First-principles data

HfZrCS (P-6m2) by PBEsol -> density of states within about 0.4 eV of the Fermi energy 0.212 states/eV per atom
wurtzite CdS (P63mc) by HSE06 -> elastic stiffness coefficient c44 16.36 GPa, Poisson's ratio (Voigt–Reuss–Hill average) 0.359, longitudinal wave speed cL in a polycrystal 4.249 km s⁻¹, transverse wave speed cT in a polycrystalline solid 1.994 km s⁻¹, elastic-constant Debye temperature TD 226.9 K; vs measured: C44 15.3 GPa (greenockite, single crystal, 298 K, constant electric field), Poisson's ratio 0.364 (isotropic average of measured elastic constants), longitudinal speed of sound 4.5 km/s (300 K), transverse speed of sound 1800 m/s, or 1.8 km/s (hexagonal, point group 6mm, single crystal, shear mode), Debye temperature 215 K (from elastic constants, low-temperature limit, T = 0)
YCaSeS (P4mm, No. 99), (2,2) superlattice by rMS-RPBEl (remark: doubtful: it includes the strain energy of another functional's geometry) -> formation energy per atom -1.92 eV per atom
BiSeI (bismuth selenide iodide) (P63mc, No. 186) by rev-vdW-DF2 -> atomic volume 34.6 Å^3/atom; vs measured: BiSeI (Pnma): volume 32.34 Å³/atom (293 K, diffraction)